* MgCdAl4O8 (#216): GGA-PBEsol computed largest energy gap near the Fermi level 3.392 eV, computed energy separation between the highest filled and lowest empty states 3.392 eV
* alpha-quartz SiO2 (P3121): HSE06@PBE computed largest energy gap near the Fermi level 7.535 eV, computed energy separation between the highest filled and lowest empty states 7.535 eV [lab value: band gap = 9.0 eV (quartz, approximate)]
* HfSiC2 (P3m1): HSE06 hybrid DFT computed largest energy gap near the Fermi level 1.516 eV, computed energy separation between the highest filled and lowest empty states 1.516 eV
* H4FeMnO4 (#10), Cu substituting for Mn, substituted fraction x = 1/4: HSE06 hybrid DFT (remark: not the ground state) computed largest energy gap near the Fermi level 1.520 eV, computed energy separation between the highest filled and lowest empty states 0.635 eV, M_tot per cell 32 Bohr magnetons, largest atomic spin magnetic moment 4.308 Bohr magnetons
* Sc2InN3 (#164), O substituting for N (next to 3 In and 3 Sc), substituted fraction x = 1/12: GGA-PBEsol computed largest energy gap near the Fermi level 0.977 eV, computed energy separation between the highest filled and lowest empty states 0.000 eV
* InGa3O6 (#8), F substituting for O (site 6 of 6), substituted fraction x = 1/18: GGA-PBE computed largest energy gap near the Fermi level 1.422 eV, computed energy separation between the highest filled and lowest empty states 0.000 eV [lab value: (In0.25Ga0.75)2O3 (alloy): band gap = 4.55 eV (film)]
* molybdenite (molybdenum disulphide) (#194), Ta substituting for Mo, substituted fraction x = 1/8: GFN1-xTB (tight binding) computed largest energy gap near the Fermi level 0.880 eV, computed energy separation between the highest filled and lowest empty states 0.000 eV
* Ga3AlO6 (#8), N substituting for O (site 3 of 6), 4.17% N doping: GGA-PBEsol computed largest energy gap near the Fermi level 2.043 eV, computed energy separation between the highest filled and lowest empty states 0.386 eV [lab value: Al0.5Ga1.5O3 (alloy, monoclinic beta, C2/m): band gap = 5.15 eV (film, XPS energy loss onset)]
* Li2CdMn3O8 (R-3m), neutral Li vacancy, 28-atom cell: LDA+U computed largest energy gap near the Fermi level 1.209 eV, computed energy separation between the highest filled and lowest empty states 0.000 eV
* B6N5P (R3), neutral P-on-B antisite (site 1 of 4), 48-atom cell: GFN1-xTB (tight binding) (remark: doubtful) computed largest energy gap near the Fermi level 3.577 eV
* Mo4STe7 (P3m1): HSE06 hybrid DFT computed largest energy gap near the Fermi level 0.274 eV, computed energy separation between the highest filled and lowest empty states 0.274 eV
* GeSi3O8 (#71), Bi substituting for Si (site 1 of 2), substituted fraction x = 1/9: PBE+D3 computed largest energy gap near the Fermi level 0.909 eV, computed energy separation between the highest filled and lowest empty states 0.000 eV
* HfZrTiSe6, neutral Hf vacancy in a sheet, 36-atom cell: GGA-PBE computed largest energy gap near the Fermi level 0.388 eV, computed energy separation between the highest filled and lowest empty states 0.000 eV
* calcite-type InBO3 (R-3c), Cl substituting for O, 1 in 24: GGA-PBEsol computed largest energy gap near the Fermi level 2.364 eV, computed energy separation between the highest filled and lowest empty states 0.000 eV [lab value: undoped InBO3 (R-3c): band gap = 5.4 eV (powder)]
* Si2AsP, neutral As vacancy (site 3 of 3) in a sheet, 36-atom supercell: HSE03 (remark: doubtful) computed largest energy gap near the Fermi level 0.500 eV, computed energy separation between the highest filled and lowest empty states 0.500 eV, M_tot per cell 1 Bohr magnetons
* ScAlO3 (R32), neutral Sc-on-Al antisite, 40-atom cell: GGA-PBEsol computed largest energy gap near the Fermi level 4.343 eV, computed energy separation between the highest filled and lowest empty states 4.343 eV